* YTeI in Pmmn, no. 59: rVV10 formation energy -1.58 eV/atom
* C49 zirconium disilicide, [100] axis strained uniaxially by +1.5%: DFT (r2SCAN) density of states within about 0.2 eV of the Fermi level 0.245 states/eV per atom, energy relative to the unstrained cell 2.423 meV/atom, uniaxial stress, positive in tension 3.064 GPa
* Ir₂RhTe₃S₆ in C2/m, no. 12: DFT (PBEsol) bulk modulus 103 GPa
* wurtzite AlN in P63mc, -2.4% biaxial strain in the (11-20) plane: rMS-RPBEl volume 10.3 Å³/atom; vs experiment: unstrained AlN (P63mc): volume = 10.43 Å³/atom (diffraction)
* Au₂SnSb in R3̄m, no. 166, -1.5% (112̄0) biaxial strain: PET-OMat-S (machine-learned potential) lowest optical phonon at the zone centre (negative if imaginary) 67.70 cm⁻¹
* PdIn₂ in R3̄m, no. 166: hybrid DFT (HSE06) lowest optical phonon at the zone centre (negative if imaginary) 66.62 cm⁻¹
* SiGe3O8 in P-4, -1.2% biaxial strain in the (001) plane: r²SCAN50 volume 15.5 Å³/atom
* Cd5SSe4 in I4/mmm: WC density of states within about 0.2 eV of the Fermi level 0.290 states/eV per atom